Calculated properties

Gd2O2(SeO4) (#121)
functional: HSE06
theoretical band gap: 5.6 eV

dhcp La (P63/mmc), (20-21) surface
functional: r²SCAN
E_surf: 0.8 J m⁻²

L12 Fe3Al (Pm-3m)
functional: r²SCAN
D_calc: 6.68 g/cc
energy above the lowest-energy combination of other phases: 12 meV atom⁻¹
cohesive energy: 4.57 eV/atom
density of states at the Fermi level: 0.38 per eV per atom
experiment: Fe3Al (Fm-3m): density 6.7 g/cm³

CaTiMo(PO4)3(01-12) surface (#161)
functional: r2SCAN+U
E_surf: 0.9 J m⁻²

GdPt (Pnma), (210) surface
functional: r2SCAN+rVV10
E_surf: 1.3 J m⁻²

ordered Mg0.25Zn0.75S (#215), thallium-for-magnesium substitution (TlMg)
functional: the study of a defect (r2SCAN, against HSE06's band edges)
E_f(defect) at EF = (EV + EC)/2 for the most favorable chemical potentials: 0.62 eV

GdNi4In(211) surface (#216)
functional: r²SCAN
E_surf: 1.7 J m⁻²

Sr2Fe2O5 (#69)
functional: r2SCANh
atomic volume: 14 Å³ per atom
experiment: Sr2Fe2O5 (Ima2): volume 13.57 Å³/atom (diffraction)

Sr2HgIn3 (P3m1)
functional: r²SCAN
G-modulus: 26 GPa
Young's modulus (Y): 63 GPa

chalcopyrite ZnSiAs2 (#122)
functional: the study of doping limits (r2SCAN+rVV10, against HSE06's band edges)
n-type doping limit below the conduction band minimum: 0.386 eV
p-type pinning energy relative to the VBM: -0.40 eV

CuZn3InS5 (#1)
functional: the study of doping limits (r2SCAN+rVV10, against HSE06's band edges)
n-type doping limit below the conduction band minimum: 0.75 eV
p-type pinning energy relative to the VBM: 0.49 eV
larger of the doping-limit offsets EC − E_lim(n) and E_lim(p) − EV: 0.75 eV

Zr3SiO8 (I-42m)
functional: HSE06
theoretical minimum vertical gap between the valence and conduction bands: 5.86 eV

Lu8Y7GaO16(O2)8 (#8)
functional: r²SCAN
G-modulus: 51 GPa
Young's modulus (Y): 139 GPa

CaAg (#221), neutral calcium vacancy (VCa), Ca-rich chemical potentials
functional: r²SCAN
formation enthalpy: 1.7 eV

Bi8In4Nb3ReO28 (#1)
functional: r²SCAN
G-modulus: 44 GPa
Young's modulus (Y): 113 GPa

Sr3Ga3Ge2NbO14 (#150)
functional: DD-RSH-CAM with spin-orbit coupling
theoretical band gap: 7.0 eV

alpha-Sn, NSP calculation
functional: r2SCAN+rVV10
ΔEf: 0.0 eV/atom
experiment: Sn (gray, Fd-3m): formation enthalpy -0.5 kcal/mol (298 K)

Li6Ni7 (R-3m)
functional: r²SCAN
average vacancy-set energy: 1.12 eV

Nb3Te2 (#139), scheme: MBD-FI, parts: layers
functional: HSE06 without dispersion (on r2SCAN+D4's structures)
HSE06 exfoliation energy without dispersion correction: 3.8 meV/Å^2

Sr2Bi2S5 (#62), neutral sulfur vacancy (VS), S-rich chemical potentials
functional: r2SCAN+rVV10
formation enthalpy: 2.1 eV

Ti4TaC4 (C2/m)
functional: r²SCAN
D_calc: 6.74 g/cc
energy above the lowest-energy combination of other phases: 0 meV atom⁻¹
cohesive energy: 7.30 eV/atom
density of states at the Fermi level: 0.31 per eV per atom

Ca4RhZn (F-43m)
functional: r²SCAN
total magnetic moment per atom: 0.0 μB/atom

cubic ZnTe, neutral zinc vacancy (VZn), Zn-rich chemical potentials
functional: r²SCAN
formation enthalpy: 2.6 eV

As2TeSe6 (C2/m), (40-1) surface
functional: r2SCAN+D4
work function: 5.0 eV

MnCo5 (#65)
functional: r²SCAN
atomic volume: 11 Å³ per atom

FeIr3 (#221)
functional: r²SCAN
G-modulus: 162 GPa
Young's modulus (Y): 414 GPa

Nb4VSi3 (I4/mcm)
functional: r²SCAN
equilibrium crystal shape (ECS) elongation: 1
particle flatness (Wulff model): 1.052
fraction of the Wulff shape covered by the predominant {hkl} family: 30 %
area-averaged γ of the equilibrium crystal shape (ECS): 2.48 J m⁻²
formation energy E_f of 5 nm NPs: -0.419 eV/atom
degree of sphericity of the equilibrium crystal habit: 0.98

CdC4N2H14Br4 (#14)
functional: r2SCAN+D4
atomic volume: 12 Å³ per atom

Hf2O(11-20) surface (#162)
functional: r2SCAN+rVV10
work function: 3.8 eV

GdNiIn5 (P4/mmm)
functional: r²SCAN
total magnetic moment per atom: 0.0 μB/atom

AgSn2Sb3 (#9)
functional: r2SCAN+rVV10
D_calc: 5.86 g/cc
energy above the lowest-energy combination of other phases: 73 meV atom⁻¹
cohesive energy: 3.02 eV/atom
density of states at the Fermi level: 0.05 per eV per atom

GdCoGa2 (Cmmm)
functional: BEEF-vdW
D_calc: 7.89 g/cc
energy above the lowest-energy combination of other phases: -30 meV atom⁻¹
density of states at the Fermi level: 0.82 per eV per atom